- TlAsO3 in P2_1/c: HSE06 theoretical smallest valence-to-conduction band separation at the same k-point 4.42 eV
- CsInGe2I6 in R3: r²SCAN+rVV10 theoretical smallest valence-to-conduction band separation at the same k-point 1.05 eV
- SnGe2O6 in P4_2/mnm: HSE06 theoretical smallest valence-to-conduction band separation at the same k-point 3.30 eV, theoretical density 6.54 g/cm³, signed distance to the hull of all other phases (positive above) 36 meV/atom
- CsAsP2O7 in C2: HSE06 theoretical smallest valence-to-conduction band separation at the same k-point 6.39 eV, theoretical E_g^SOC 6.29 eV
- Tl2Hg4GaCl9 in P-1: HSEsol theoretical smallest valence-to-conduction band separation at the same k-point 4.13 eV, theoretical E_g^SOC 3.88 eV, theoretical density 5.13 g/cm³, signed distance to the hull of all other phases (positive above) 23 meV/atom
- BeZn2GeP2Se2 in P-4m2: HSE06 theoretical smallest valence-to-conduction band separation at the same k-point 1.69 eV
- Ga2AlAs3 in P3m1: HSEsol theoretical smallest valence-to-conduction band separation at the same k-point 1.67 eV, theoretical E_g^SOC 1.56 eV, theoretical density 4.84 g/cm³, signed distance to the hull of all other phases (positive above) 2 meV/atom
- O3-NaRhO2: HSE06 theoretical smallest valence-to-conduction band separation at the same k-point 3.34 eV; vs experiment: band gap = 1.8 eV (298 K, UV-vis diffuse reflectance)
- BiMnTiO5 in Pbam: r²SCAN+U theoretical smallest valence-to-conduction band separation at the same k-point 1.26 eV
- alpha-GeTe: HSE06 theoretical smallest valence-to-conduction band separation at the same k-point 1.08 eV
- Cs4Cd3Te7 in Cm: HSE06 theoretical smallest valence-to-conduction band separation at the same k-point 1.07 eV, theoretical E_g^SOC 0.97 eV
- Na4CdP2 in P2_1/m: HSE06 theoretical smallest valence-to-conduction band separation at the same k-point 0.84 eV